crystal	space group	case	expt.	theory	remark	heat of formation [eV/atom]
Si$_{2}$CGe	R3m, no. 160	-	-	PBEsol	doubtful: it includes the strain energy of another functional's geometry	0.35
TiRh	R-3m, no. 166	-	TiRh (phase not stated): formation enthalpy -143 kJ/mol (calorimetry at 1400 K, high-temperature mixing calorimetry)	AM05	-	-0.47
MnPSe$_{3}$	R-3, no. 148	-	-	rev-vdW-DF2	not the ground state	-0.20
TiCrI6	R3	sheet, 1 layer	-	PBE+D3(BJ)	-	-0.84
CaCu$_{4}$Pt	P-6m2, no. 187	-	-	PET-OMAD-S (machine-learned potential)	-	-0.29
vacancy-ordered double perovskite Rb$_{2}$SnCl$_{6}$	Fm-3m, no. 225	-	formation enthalpy -1529 kJ/mol, or -1.761 eV/atom (powder, 298 K, solution calorimetry)	PBE	-	-1.52
ordered TaGa$_{0.5}$Al$_{0.5}$	Pmmm, no. 47	-	-	SevenNet-0 (machine-learned potential)	doubtful: it relaxed to a cell whose proportions differ from the given one's by over 8%	-0.25
A-type Lu2O3	P-3m1	-	Lu2O3 (C-type, Ia-3): formation enthalpy -1878 kJ/mol	vdW-DF-C09	-	-3.79
2H delafossite CuGaO$_{2}$	-	-	-	MACE-MPA-0 (machine-learned potential)	-	-1.47
In2PAs	P3m1	-	-	revTPSS	doubtful: it includes the strain energy of another functional's geometry	-0.15
InGa$_{2}$AlAsN$_{3}$	Cm, no. 8	-	-	PET-OMAD-S (machine-learned potential)	-	-0.31
KScHfSnO$_{6}$	Pm, no. 6	-	-	rSCAN	doubtful: it includes the strain energy of another functional's geometry	-2.77